Simulation summary

In3Al2N5 in Cm / PET-OMat-S+D3(BJ) (machine-learned potential) / volume 13.4 Å³/atom
ordered Mg0.5Zn0.5SnO3 in No. 146 / rigid-ion Morse (force field) / volume 11.3 Å³/atom
ordered In0.5Ga0.5N in No. 26 / PET-OMat-S+D3(BJ) (machine-learned potential) / volume 13.5 Å³/atom
ordered Al0.25Ga0.75As0.75P0.25 in No. 160 / GFN1-xTB (tight binding) / volume 23.0 Å³/atom
Zn6S5Se in No. 115 / DFT (PBEsol) / volume 19.7 Å³/atom
β-Sn3N4 in P63/m / r2SCAN meta-GGA / volume 16.6 Å³/atom
SrBi2O6 in No. 162 / SevenNet-l3i5 (machine-learned potential) / volume 16.7 Å³/atom; vs experiment: volume = 15.77 Å³/atom (diffraction)
ordered NiGe0.5Si0.5 in No. 31 / DFT (PBEsol) / volume 12.5 Å³/atom